Crystal & Space group & Case & Theory & Remark & Result & measured \\
\hline
LuScCu2O2S2 & P4mm & - & GGA-PBEsol & - & hole mass (harmonic mean over directions) 0.697 m_e; elastic constant C11 214.2 GPa; elastic constant C12 70.89 GPa; elastic constant C13 68.51 GPa; elastic constant C33 138.7 GPa & - \\
tetragonal NbNi$_{6}$Sn & #123 & - & HSE & - & theoretical band gap 0.0 eV & - \\
hexagonal Hf$_{2}$Al & #194 & - & r²SCAN & without LO-TO splitting & highest zone-center phonon 307 cm-1 & - \\
monoclinic BaPd$_{2}$Sn$_{2}$ & #12 & +2.4% uniaxial deformation along [100] & HSE & - & volume 26 Å³/atom & - \\
tetragonal HfTiRh$_{6}$ & #123 & - & BEEF-vdW & - & formation energy -0.7 eV/atom & - \\
cubic Ti$_{6}$MoSn & #200 & - & r2SCAN+SOC & - & density of states within about 0.2 eV of the Fermi level 1.719 states/eV per atom & - \\
Sr2TaNO3 & Cmcm & - & evGW0@PBEsol & - & theoretical smallest direct gap 2.131 eV & - \\
orthorhombic HfCuPtPd & #47 & - & rSCAN & - & density of states within about 0.2 eV of the Fermi level 0.765 states/eV per atom; mean Fermi velocity 3.159 10⁵ m/s & - \\
monoclinic Sr$_{5}$MgS$_{6}$ & #12 & -1.2% uniaxial deformation along [010] & PET-OMat-S (machine-learned potential) & - & lowest optical phonon at the zone centre (negative if imaginary) 88.91 cm⁻¹ & - \\
orthorhombic V$_{4}$N & #65 & - & MS-PBEl & - & density of states within about 0.2 eV of the Fermi level 0.522 states/eV per atom & - \\
monoclinic Li$_{2}$YSbTe$_{2}$Se$_{2}$ & #10 & - & PET-OMAD-S (machine-learned potential) & - & volume 25 Å³/atom & - \\
tetragonal Ca$_{2}$La$_{4}$Sn$_{2}$CN & #139 & - & r²SCAN & - & volume 27 Å³/atom & - \\
monoclinic Cu$_{2}$MgGeSSe$_{3}$ & #8 & at 2 GPa & r²SCAN & - & lowest optical phonon at the zone centre (negative if imaginary) 60.24 cm⁻¹ & - \\
trigonal TlPbGaF$_{6}$ & #143 & - & r2SCANh & - & theoretical smallest direct gap 5.574 eV & - \\
TiMo2CN2 & P3m1 & - & GGA-PBEsol & - & transverse speed of sound in a polycrystal 5.165 km/s; elastic Debye temperature 794.4 K & - \\
monoclinic Zr$_{2}$PbGeS$_{6}$Se$_{2}$ & #8 & - & r2SCAN+D3(BJ) & without LO-TO splitting & highest zone-center phonon 533 cm-1 & - \\
tetragonal CsNaMg$_{2}$As$_{2}$ & #99 & - & OFR2 & - & electron effective mass 0.16 m_e & - \\
TiHf2B6 & P6/mmm & - & HSE & - & theoretical band gap 0.0 eV & - \\
hexagonal AgNiP & #187 & - & GGA-PBEsol & - & formation energy -0.1 eV/atom & - \\
monoclinic Li$_{2}$In$_{2}$S$_{3}$Se & #5 & - & r²SCAN & - & electron effective mass 0.30 m_e & - \\
hexagonal ScAuGe & #186 & -1% uniaxial deformation along [11-20] & r²SCAN & - & volume 19 Å³/atom & unstrained ScAuGe (P63mc): volume 18.34 Å³/atom (diffraction) \\
tetragonal AgZn$_{2}$InO$_{4}$ & #121 & - & r²SCAN & - & volume 14 Å³/atom & - \\
Be3Zn3S4Te2 & P3m1 & - & r²SCAN & without LO-TO splitting & highest zone-center phonon 612 cm-1 & - \\
tetragonal ScCoNiB$_{2}$ & #119 & - & HSE & - & bulk modulus 218 GPa & - \\